* hexagonal Ru$_{2}$Pt [P6$_{3}$/mmc], on the lattice of Ru2Ni: WC density of states N(E) averaged over approximately E$_{F}$ ± 0.2 eV 0.969 states/eV per atom
* orthorhombic PtGe$_{2}$ [Pnnm]: LAK density of states N(E) averaged over approximately E$_{F}$ ± 0.2 eV 0.344 states/eV per atom
* Ti4VCN4 [R3m], +0.75% biaxial strain in the (0001) plane: LDA density of states N(E) averaged over approximately E$_{F}$ ± 0.2 eV 0.438 states/eV per atom, strain energy 1.946 meV per atom, average in-plane normal stress (+ tensile, − compressive) 4.506 GPa
* rhombohedral ZrVN$_{2}$ [R$\bar{3}$m]: GGA-PBEsol density of states N(E) averaged over approximately E$_{F}$ ± 0.2 eV 0.479 states/eV per atom, mean Fermi speed 4.555 10⁵ m/s
* orthorhombic W$_{2}$CoB$_{2}$ [Immm], +1% uniaxial strain along [100]: GGA-PBE density of states N(E) averaged over approximately E$_{F}$ ± 0.2 eV 0.482 states/eV per atom
* cubic ordered NiGa$_{0.5}$Al$_{0.5}$ [Fm$\bar{3}$m]: MS2 density of states N(E) averaged over approximately E$_{F}$ ± 0.2 eV 0.421 states/eV per atom, mean Fermi speed 7.217 10⁵ m/s
* CrB-type NiB, +1.5% uniaxial strain along [001]: r2SCAN+rVV10 density of states N(E) averaged over approximately E$_{F}$ ± 0.2 eV 0.264 states/eV per atom, mean Fermi speed 5.230 10⁵ m/s, strain energy 1.617 meV per atom, σ (uniaxial, tension positive) 4.497 GPa
* ScB3N4 [Imm2]: LDA density of states N(E) averaged over approximately E$_{F}$ ± 0.2 eV 0.201 states/eV per atom
* tetragonal Fe$_{2}$Co$_{3}$ [I4/mmm]: GGA-PBE density of states N(E) averaged over approximately E$_{F}$ ± 0.2 eV 1.002 states/eV per atom, largest on-site spin moment 2.541 μB
* tetragonal MgGeSi$_{2}$P$_{4}$ [I$\bar{4}$]: GGA-PBEsol density of states N(E) averaged over approximately E$_{F}$ ± 0.2 eV 0.224 states/eV per atom
* Ga4NPSb2 [R3m], at 1 GPa: GGA-PBEsol density of states N(E) averaged over approximately E$_{F}$ ± 0.2 eV 0.159 states/eV per atom
* tetragonal InAl$_{2}$NSb$_{2}$ [I$\bar{4}$m2]: PW91 density of states N(E) averaged over approximately E$_{F}$ ± 0.2 eV 0.360 states/eV per atom
* hexagonal MoReS$_{4}$ [P$\bar{6}$m2], on the lattice of MoReSe4: GGA-PBE density of states N(E) averaged over approximately E$_{F}$ ± 0.2 eV 0.478 states/eV per atom
* orthorhombic PtNiSi$_{2}$ [Pmn2$_{1}$], -0.75% uniaxial strain along [010]: RPBE density of states N(E) averaged over approximately E$_{F}$ ± 0.2 eV 0.274 states/eV per atom
* W4MoN5 [P-6m2], +3% uniaxial strain along [0001]: GGA-PBEsol density of states N(E) averaged over approximately E$_{F}$ ± 0.2 eV 0.567 states/eV per atom, strain energy 15.27 meV per atom, σ (uniaxial, tension positive) 16.12 GPa
* tetragonal HfTaGe$_{2}$ [P4/mmm]: TPSS density of states N(E) averaged over approximately E$_{F}$ ± 0.2 eV 0.489 states/eV per atom, mean Fermi speed 5.138 10⁵ m/s
* L10 NiPt [P4/mmm]: GGA-PBEsol density of states N(E) averaged over approximately E$_{F}$ ± 0.2 eV 1.521 states/eV per atom, mean Fermi speed 3.192 10⁵ m/s, spin polarization ratio near the Fermi energy -59.15 %, largest on-site spin moment 0.799 μB [lab value: Ni0.5Pt0.5 (alloy, Fm-3m): ordered moment = 0.28 μB (for Ni, magnetic diffuse neutron scattering)]
* trigonal In$_{2}$GaSb$_{3}$ [P3m1]: WC density of states N(E) averaged over approximately E$_{F}$ ± 0.2 eV 0.039 states/eV per atom
* HfWTi2Si4 [Pm]: WC density of states N(E) averaged over approximately E$_{F}$ ± 0.2 eV 0.559 states/eV per atom
* cubic NiSe [F$\bar{4}$3m], on the lattice of CuSe: LDA density of states N(E) averaged over approximately E$_{F}$ ± 0.2 eV 1.093 states/eV per atom, mean Fermi speed 4.893 10⁵ m/s, VRH shear modulus G 19.46 GPa, Hill-averaged Young's modulus 53.24 GPa, elastic constant C$_{11}$ 85.59 GPa, elastic constant C$_{12}$ 58.08 GPa
* tetragonal BaLaCu$_{2}$O$_{6}$ [P4/mmm]: GGA-PBEsol (remark: doubtful) density of states N(E) averaged over approximately E$_{F}$ ± 0.2 eV 0.389 states/eV per atom
* HfTaO4 [P-4m2]: GGA-PBEsol density of states N(E) averaged over approximately E$_{F}$ ± 0.2 eV 0.673 states/eV per atom
* B20-type MnGe: r²SCAN density of states N(E) averaged over approximately E$_{F}$ ± 0.2 eV 0.407 states/eV per atom, spin polarization ratio near the Fermi energy -14.90 %, largest on-site spin moment 2.510 μB [lab value: ordered moment = 1.83 μB (B20 cubic, for Mn, 10 K, neutron powder diffraction)]
* orthorhombic Hf$_{2}$CSi [Pmmn], at 12 GPa: GGA-PBEsol density of states N(E) averaged over approximately E$_{F}$ ± 0.2 eV 0.235 states/eV per atom